Computed values

CrFe4B2Si (space group I4/mcm), at 2.5 GPa / PBEsol / net spin moment 0.71 μB/atom
W2CoGa (space group Fm-3m, cubic) / PBE (remark: doubtful) / net spin moment 0.28 μB/atom
Lu5Cr2In4 (space group Pbam, orthorhombic) / PBE / net spin moment 0.62 μB/atom
LuCo6Sn6 (space group P6/mmm) / PBE / net spin moment 0.00 μB/atom
Cr5ZnAs3 (space group P-3c1) / PBE / net spin moment 0.00 μB/atom
MnCuCd2 (space group P4/mmm, tetragonal), +2.4% equibiaxial strain in (001) / LDA / net spin moment 0.97 μB/atom
cubic perovskite bismuth ferrite / revPBE / net spin moment 0.69 μB/atom [observed: BiFeO3 (perovskite): saturation moment per atom 0.01 μB (in a saturating field, 5 K, weak ferromagnetism of canted antiferromagnet, epitaxial film, SQUID magnetometry)]
MoSn3S8 (space group R-3m) / WC (remark: not the ground state) / net spin moment 0.14 μB/atom
VTe2 (vanadium ditelluride), sheet / LDA (remark: doubtful) / net spin moment 0.02 μB/atom
Fe3NiB2 (space group Fmm2, orthorhombic), shear strain of +2.25% between the [001] and [100] directions / PBEsol / net spin moment 0.98 μB/atom
Li2MnTa3O8 (space group R3m, rhombohedral), +3% axial strain along [0001] at fixed cross-section / PBE / net spin moment 0.33 μB/atom
perovskite-type GdRh3B / r2SCAN / net spin moment 1.27 μB/atom [observed: saturation moment per atom 1.384 μB (cubic perovskite, powder, in a saturating field, SQUID magnetometry)]